DFT results

[MACE-MPA-0 (machine-learned potential)] TaNb3Mo3Al (R3, no. 146): incompressibility = 188 GPa
[LDA] Sr2CdH6 (I4/mmm, no. 139): theoretical E_gap = 0.20 eV
[r2SCAN] wurtz-stannite Cu2ZnGeSe4, -0.8% biaxial strain in the (100) plane: unit-cell edge length a = 7.900 Å, unit-cell parameter b = 6.779 Å, lattice constant c = 6.451 Å, crystal density = 5.585 g/cm3, average nearest-neighbor distance = 2.390 Å, shortest bond length from Cu to its first coordination sphere = 2.383 Å [experimental value: unstrained Cu2ZnGeSe4 (tetragonal stannite, I-42m): density 5.5 g/cm³ (observed)]
[r2SCAN] C15 UMn2 (remark: doubtful): magnetic moment per atom = 0.96 μB/atom
[PBEsol] BaSi4O9 (C2, no. 5), on the lattice of PbSi4O9: theoretical E_gap = 4.84 eV
[r²SCAN+rVV10] SnZnS2 (P6_3mc, no. 186): atomic volume = 24.6 A^3/atom
[PBEsol] Mn2Pt3Ni3 (Cm, no. 8) (remark: not the ground state): E_f = 0.00 eV/atom
[vdW-DF2] Y2CrNiGe4 (Amm2, no. 38) (remark: not the ground state): magnetic moment per atom = 0.41 μB/atom
[HSE06] CdMg3Te4 (Pmm2): strong-absorption onset (α = 10 μm⁻¹) = 3.639 eV, spectral reflectance at 589 nm = 17.95 %, real part of the complex refractive index at 589 nm = 2.471, k (589 nm) = 0.000, real part of the complex refractive index at 193 nm = 2.054, k (193 nm) = 1.755
[PBEsol] YSbSe3 (Cc) (remark: doubtful: the gap is so narrow that the bands may be inverted): mh* (harmonic average over directions) = 0.499 m_0
[PET-OMat-S (machine-learned potential)] Ru5CuAl6 (Cmmm, no. 65) (remark: without LO-TO splitting): highest Γ-point phonon frequency = 349 cm⁻¹
[HSEsol+SOC] Ru3PtNiAl5 (P4mm, no. 99): theoretical E_gap = 0.00 eV
[PBEsol] Ta4NbMo5 (P4/mmm, no. 123): E_f = -0.18 eV/atom
[HSE06] In2CuVS4 (Amm2, no. 38): density of electronic states g(E) within roughly 0.2 eV on either side of the Fermi level = 0.040 states/eV per atom, spin polarization around the Fermi energy = 53.87 %, highest spin moment of any atom = 2.005 μB
[PBEsol] K3CrO8 (I-42m, no. 121): unit-cell edge length a = 6.681 Å, lattice constant c = 7.562 Å, crystal density = 2.925 g/cm3, average nearest-neighbor distance = 1.783 Å [experimental value: a = 6.705 Å (powder X-ray diffraction), density 2.89 g/cm³ (tetragonal)]
[r2SCAN] Fe2NiPd (P4/mmm, no. 123): incompressibility = 182 GPa
[HSE06] ZnGa2SnO6 (R3, no. 146), +2% uniaxial strain along [11-20]: theoretical direct band gap = 3.692 eV, energy difference ΔE with respect to the unstrained lattice = 3.009 meV per atom, uniaxial stress (tension positive) = 4.807 GPa
[SCAN0] Cs4RbKSb2 (P-6m2, no. 187): theoretical direct band gap = 1.505 eV
[rMS-RPBEl] LiZr4TiGe4 (P4/m, no. 83): density of electronic states g(E) within roughly 0.2 eV on either side of the Fermi level = 0.483 states/eV per atom
[r²SCAN+D3(BJ)] CTe2 (P4_2/mnm, no. 136): atomic volume = 36.4 A^3/atom
[BEEF-vdW] C2N4O4Te3 (C2/c), at 1.5 GPa: theoretical direct band gap = 0.631 eV
[PET-OMat-S (machine-learned potential)] Al5AgSeS7 (R3m, no. 160): minimum optical phonon frequency ω_min at the Γ point (imaginary modes negative) = 81.09 cm⁻¹
[HSE06] Sr2Zn2InGa5 (C2): theoretical E_gap = 0.00 eV
[BEEF-vdW] LaZr2Ir2 (I4/mmm): atomic volume = 23.2 A^3/atom
[AM05] MgCd2ZnTe4 (P-42m, no. 111): E_f = -0.41 eV/atom
[r2SCAN] CaZnGe (P6_3/mmc, no. 194): density of electronic states g(E) within roughly 0.2 eV on either side of the Fermi level = 0.189 states/eV per atom, Hill shear modulus = 45.55 GPa, VRH Young's modulus = 107.7 GPa, elastic constant C11 = 157.6 GPa, elastic constant C12 = 31.45 GPa, elastic constant C13 = 25.98 GPa
[PBEsol] Zr4Ir2Co (R-3m, no. 166), +2% biaxial strain in the (0001) plane: density of electronic states g(E) within roughly 0.2 eV on either side of the Fermi level = 0.722 states/eV per atom, spin polarization around the Fermi energy = 19.51 %, highest spin moment of any atom = 0.940 μB, energy difference ΔE with respect to the unstrained lattice = 7.808 meV per atom, mean biaxial stress (tension positive) = 3.462 GPa
[PBEsol] BeAs2 (C2/c), +1.6% biaxial strain in the (001) plane, other dimensions held: theoretical direct band gap = 0.240 eV
[MACE-MPA-0 (machine-learned potential)] LaSc2ZnN (P4/mmm, no. 123): E_f = -0.80 eV/atom
[PBEsol] SnSi3O8 (C2, no. 5), +3% biaxial strain in the (001) plane: unit-cell edge length a = 7.436 Å, crystal density = 2.760 g/cm3, average nearest-neighbor distance = 1.650 Å, longest center-to-vertex distance in the O coordination polyhedron = 1.635 Å
[LDA] C10H12N4O5S (P1, no. 1) (remark: doubtful): CBM effective mass = 6.67 m_0
[r2SCAN] Cs4Ag2AsSb (Amm2): atomic volume = 39.9 A^3/atom